Simulation summary

MgRh2In in Fm-3m was studied in r2SCAN+rVV10, where its volume equals 15.4 Å³ per atom.
Within HSEsol, As1 In4 N2 P1 in I$\bar{4}$, No. 82 (under biaxial strain of +1.5% in the (001) plane) is found to have a volume of 20.1 Å³ per atom.
Within DFT-LDA, Co6 Ta1 Ti1 in P4/mmm, No. 123 is found to have a volume of 11.0 Å³ per atom.
Within r2SCAN-L, rock-salt aluminum monophosphide is found to have a volume of 16.0 Å³ per atom.
C1 Ga1 Ti3 in Cmcm, No. 63 (uniaxial strain ε = -2.4% along [001]) was studied in MACE-MPA-0 (machine-learned potential), where its volume equals 14.0 Å³ per atom.
Within r²SCAN, Ca1 Cd1 F4 in P4/mmm, No. 123 is found to have a volume of 13.2 Å³ per atom.
Within r²SCAN, 3R-LaCuO$_2$ is found to have a volume of 18.1 Å³ per atom. In the lab, it shows a volume of 18.10 Å³/atom (diffraction).
Within HSE, Ge1 Si5 Sn2 in Pm, No. 6 is found to have a volume of 23.7 Å³ per atom.
Within SG4, Ti5NbC3N3 in P3m1 is found to have a volume of 9.8 Å³ per atom.
Ga2 S1 Te1 in P6$_3$mc, No. 186 (at a pressure of 4 GPa) was studied in r2SCAN+D3(BJ), where its volume equals 23.5 Å³ per atom.
Within rMS-RPBEl, monoclinic tungsten diphosphide (under biaxial strain of -1.5% in the (100) plane) is found to have a volume of 14.3 Å³ per atom. Experiment gives unstrained WP2 (C2/m) a volume of 14.60 Å³/atom (diffraction).
Within BEEF-vdW, As1 Au1 Be1 in P6$_3$mc, No. 186 is found to have a volume of 17.8 Å³ per atom.
Within HSE, B1 Pt2 in P6$_3$/mmc, No. 194 (under biaxial strain of +0.75% in the (0001) plane) is found to have a volume of 12.8 Å³ per atom.
Within GFN1-xTB (tight binding), Mo1 S3 Se5 W3 in P3m1, No. 156 (at a pressure of 1.5 GPa) is found to have a volume of 17.8 Å³ per atom.
Within r²SCAN, Au1 In1 O4 Ra2 in P4/mmm, No. 123 (under biaxial strain of +1.5% in the (110) plane) is found to have a volume of 19.5 Å³ per atom.
Al3 Pt1 Ti1 W1 in Amm2, No. 38 was studied in DFT-LDA, where its volume equals 14.6 Å³ per atom.
As4 Mg3 Mo1 in Pmn2$_1$, No. 31 was studied in HSE, where its volume equals 26.1 Å³ per atom.
Nb5 Pt1 in Cmmm, No. 65 was studied in PET-OMat-S (machine-learned potential), where its volume equals 17.8 Å³ per atom.
Al2 Ga1 In1 P4 in Amm2, No. 38 was studied in r²SCAN, where its volume equals 21.6 Å³ per atom.
Ac1 La1 Rb2 Se4 in P2/m, No. 10 was studied in r2SCAN+SOC, where its volume equals 35.5 Å³ per atom.
Within PET-OMat-S (machine-learned potential), Cd3 Hg2 Se5 in R3m, No. 160 is found to have a volume of 30.3 Å³ per atom.
Within GGA-PBEsol, Ag1 Cl6 Rb1 Sn1 in P312, No. 149 is found to have a volume of 31.3 Å³ per atom.
Br2 Cl1 Rb3 in Immm, No. 71 was studied in MACE-MPA-0 (machine-learned potential), where its volume equals 40.8 Å³ per atom.
zinc-blende magnesium selenide (under biaxial strain of -0.75% in the (110) plane) was studied in r²SCAN, where its volume equals 26.0 Å³ per atom.